Co2NiGa (space group F-43m) by PET-OMat-S (machine-learned potential) -> E_f -0.10 eV atom⁻¹
Cd3Mg2STe4 (space group Imm2, #44) by r2SCAN -> atomic volume 32.5 A^3/atom
Ag2GaBSSe3 (space group P1) by PET-OMat-S (machine-learned potential) -> Hill-averaged shear modulus GH 18.42 GPa, VRH-averaged elastic modulus E 50.00 GPa, highest Γ-point phonon frequency of the simulation cell 591.3 cm⁻¹, enthalpy of mixing ΔH_mix from the C2 end members Ag2B2SSe3 and Ag2Ga2SSe3 -0.365 meV atom⁻¹, Poisson's ratio (Hill) 0.357, vL (polycrystal) 3.917 km s⁻¹
TiTaMnNi (space group F-43m), -0.5% biaxial strain in the (001) plane by HSE06 -> N(E) within ~0.2 eV of EF 0.844 states/eV per atom, average Fermi velocity 3.411 10⁵ m/s, total energy per atom referenced to zero strain 0.301 meV atom⁻¹, average in-plane normal stress (+ tensile, − compressive) -0.796 GPa
MgHfN2 (space group R-3m) by HSE06 -> theoretical band-gap energy 2.22 eV
Mg2LaHgP3 (space group P63/mmc), +1.2% uniaxial strain along [11-20] by HSE06 -> theoretical Eg^dir 0.513 eV, total energy per atom referenced to zero strain 1.487 meV atom⁻¹, uniaxial stress (tension positive) 1.694 GPa
Au3Se4V (space group P-43m, #215) by PET-MAD-S 1.6 (machine-learned potential) -> lowest optical phonon frequency at Γ (imaginary shown as negative) 20.94 cm⁻¹
CaI6MgV (space group P312, #149) by MACE-MPA-0+D3(BJ) (machine-learned potential) -> atomic volume 35.9 A^3/atom
wurtzite gallium nitride (space group P63mc, #186), (11-20) biaxial strain, ε = +2% by Tersoff (force field) -> atomic volume 11.7 A^3/atom [observed: unstrained GaN (P63mc): volume 11.52 Å³/atom (diffraction)]
AlBNP (space group Pmc21, #26), under biaxial strain of +3% in the (001) plane, other dimensions fixed by PBEsol -> total energy per atom referenced to zero strain 23.37 meV atom⁻¹, average in-plane normal stress (+ tensile, − compressive) 10.06 GPa
HfIn2Al (space group I-4m2) by HSE06 (remark: without LO-TO splitting) -> maximum zone-center phonon frequency (no LO-TO splitting) 218 cm⁻¹
Y3Si (space group Pm-3m) by AM05 -> E_f -0.30 eV atom⁻¹
Co6Zn3Si2Ge (space group Cmmm) by HISS -> theoretical band-gap energy 0.00 eV
Hf3TiP4 (space group P3m1), at 5 GPa by BLYP -> theoretical band-gap energy 0.00 eV
Al5GaP6 (space group Pmm2, #25) by LDA -> atomic volume 20.1 A^3/atom
Ag2BScSe4 (space group I-4, #82) by MACE-MPA-0 (machine-learned potential) (remark: without LO-TO splitting) -> maximum zone-center phonon frequency (no LO-TO splitting) 481 cm⁻¹
delafossite CuLaO2 (space group R-3m, #166) by SCAN0 -> theoretical band-gap energy 4.86 eV
CsLiCdS2 (space group P3m1) by MS2 -> E_f -1.11 eV atom⁻¹
LaAuZn2Sn (space group I4mm) by SG4 -> E_f -0.55 eV atom⁻¹
Cd8S6SeTe (space group R3m), +1% uniaxial strain along [0001] by r2SCAN -> total energy per atom referenced to zero strain 0.543 meV atom⁻¹, uniaxial stress (tension positive) 0.656 GPa
IrNi7Ta4 (space group C2/m, #12) by PBEsol -> theoretical band-gap energy 0.00 eV
In3S6Sb2Y (space group Cm, #8) by HSE06 -> atomic volume 27.2 A^3/atom
AsNa2PRb4 (space group P-6m2, #187) by r2SCAN+SOC -> average electron effective mass 0.15 mₑ
BaFNaS (space group P4/nmm, #129), +3.6% [001] uniaxial strain, lateral dimensions fixed by HSE06 -> theoretical band-gap energy 4.13 eV